According to HSE06@PBE, Al3GaO6 [Cm, monoclinic] has a theoretical smallest direct gap of 5.663 eV. Experiment gives Al3GaO6 (alloy, R-3c) a band gap of 7.88 eV (film, XPS energy-loss onset). At the DFT-PBE level, Li13Al5 [P-3m1] (remark: doubtful: it includes the strain energy of another functional's geometry) shows a formation energy of -0.1 eV per atom. According to AM05, AgCrS2 [C2/m, monoclinic] (+2.4% isotropic strain within the (001) plane) has a net magnetic moment of 0.0 μB per atom. At the MACE-MPA-0 (machine-learned potential) level, Cr2N2NbW [P4/nmm, tetragonal] shows a volume of 11 Å³ per atom. At the DFT-PBEsol level, N3NbZr2 [P-3m1, trigonal] (+2% isotropic strain within the (0001) plane) shows a volume of 12 Å³ per atom. At the SevenNet-0+D3(BJ) (machine-learned potential) level, Hf2MgO5 [Cmcm, orthorhombic] shows a volume of 13 Å³ per atom. According to PBEsol+U+D3(BJ), Bi2O6RuV [P4/mmm, tetragonal] (under 12 GPa) (remark: doubtful) has a net magnetic moment of 0.1 μB per atom. According to DFT-PBEsol, Hf2Sn2S7Se [Cm] (+1% biaxial strain in the (001) plane) has a volume of 23 Å³ per atom.